Q: What does EAM (force field) give for CoCuPt2 (P4/mmm, no. 123)?
A: The elastic constant C44 is 89.57 GPa, the Poisson's ratio (Hill average) is 0.372, the longitudinal speed of sound in a polycrystal is 4.211 km/s, the transverse speed of sound in a polycrystal is 1.898 km/s and the elastic Debye temperature is 272.1 K.

Task: estimate the GGA-PBEsol result for ordered Cd0.75Zn0.25S0.5Te0.5 (P3m1, no. 156).
Answer: elastic constant C44 13.00 GPa, Poisson's ratio (Hill average) 0.357, longitudinal speed of sound in a polycrystal 3.677 km/s, transverse speed of sound in a polycrystal 1.736 km/s and elastic Debye temperature 192.2 K

Q: What does SevenNet-0+D3(BJ) (machine-learned potential) give for Sb2S2Te (R3m)?
A: The elastic constant C44 is 9.40 GPa and the Poisson's ratio (Hill average) is 0.377.

Experiment gives Ni2SnZr (Fm-3m) a Debye temperature of 318 K (calorimetric, low-temperature specific heat).
Q: What does MACE-MPA-0 (machine-learned potential) give for Ni2SnZr (P63/mmc, no. 194)?
A: The elastic constant C44 is 71.41 GPa, the Poisson's ratio (Hill average) is 0.295, the longitudinal speed of sound in a polycrystal is 5.593 km/s, the transverse speed of sound in a polycrystal is 3.018 km/s and the elastic Debye temperature is 397.5 K.

Task: estimate the MACE-MPA-0 (machine-learned potential) result for In4MgNi2 (R-3m, no. 166).
Answer: elastic constant C44 24.76 GPa, Poisson's ratio (Hill average) 0.297, longitudinal speed of sound in a polycrystal 3.627 km/s, transverse speed of sound in a polycrystal 1.949 km/s and elastic Debye temperature 233.3 K

Q: What does MACE-MPA-0 (machine-learned potential) give for ordered Hf0.5Ti3.5AlN3 (P3m1, no. 156)?
A: The elastic constant C44 is 148.6 GPa and the Poisson's ratio (Hill average) is 0.232.

Q: What does MACE-MPA-0+D3(BJ) (machine-learned potential) give for CrO6ScSr3 (R-3c, no. 167) (remark: not the ground state)?
A: The elastic constant C44 is 56.61 GPa and the Poisson's ratio (Hill average) is 0.257.

Task: estimate the PET-OMat-S+D3(BJ) (machine-learned potential) result for Sc2TiVO6 (R3) (remark: not the ground state).
Answer: elastic constant C44 89.55 GPa and Poisson's ratio (Hill average) 0.304